First-principles data

crystal, symmetry, case, measured, functional, remark, result
hexagonal tungsten carbide, "P-6m2, #187", -, "longitudinal speed of sound 6900 m/s, transverse speed of sound 4.4 km/s (ceramic, 98.5% dense, sound velocity measurement), Debye temperature 493 K (hexagonal, calorimetric, computed per mole of metal atoms only, low-temperature specific heat)", BLYP, -, longitudinal sound velocity 6.78 km s⁻¹; vT 4.11 km s⁻¹; T_Debye 608 K
orthorhombic silver chromate, -, on the r2SCAN structure, "band gap 1.76 eV (orthorhombic, powder, UV-vis diffuse reflectance)", "G0W0@r2SCAN, plus r2SCAN's shift by spin-orbit coupling", -, calculated band gap 2.27 eV
molybdenum antimonide, "Im-3m, #229", -, -, r2SCAN+D3, -, atomic volume 21.9 Å^3/atom
tetragonal CsAuI3 perovskite, I4/mmm, -, "volume 41.49 Å³/atom (297 K, diffraction)", PBE0, -, atomic volume 44.7 Å^3/atom
LaCoGe₃, "I4mm, #107", -, -, r2SCAN+D4, -, spin magnetic moment of Co 0.00 μ_B
GdIn3, Pm-3m, -, -, r2SCAN0, in its own antiferromagnetic order, net magnetization 0.00 μB/atom
C54 TiSi2, Fddd, -, volume 14.14 Å³/atom (diffraction), PBE0, -, atomic volume 13.8 Å^3/atom
argyrodite-type Ag₇AsS₆, -, -, "formation enthalpy -201.9 kJ/mol, or -0.1495 eV/atom (powder, 298 K, EMF with solid electrolyte)", BLYP, it relaxed far from the starting structure, ΔEf -0.11 eV atom⁻¹
Rb₃Sb₂Br₉, "P-3m1, #164", -, "a = 7.939, c = 9.718 Å (diffraction)", LAK, -, length of lattice vector a 7.833 Å; c-axis lattice parameter 9.770 Å
zirconium triiodide, "Pmmn, #59", -, -, r2SCAN-L, -, calculated smallest direct gap 0.46 eV
CsCl-type CsBr, Pm-3m, -, zone-centre TO phonon 74 cm⁻¹ (infrared absorption maximum), vdW-DF3-opt2, -, TO(Γ) frequency 76.9 cm⁻¹
Ag₂MoI₄O₁₄, "C2/c, #15", -, -, LAK, -, ΔEf -0.75 eV atom⁻¹
zinc-blende indium arsenide, "F-43m, #216", -, "C44 39.59 GPa (zinc blende, 300 K)", revPBE, -, C33 66.7 GPa; C44 32.5 GPa; C66 32.5 GPa
double perovskite barium nickel tungstate, -, -, volume 13.12 Å³/atom (diffraction), PBEsol, -, atomic volume 12.8 Å^3/atom
RbTbSe₂, "R-3m, #166", on the r2SCAN+rVV10 structure, -, r2SCANh, 4f levels left out, calculated smallest direct gap 3.57 eV
iridium triantimonide, "Im-3, #204", -, -, r2SCANh, -, calculated smallest direct gap 0.80 eV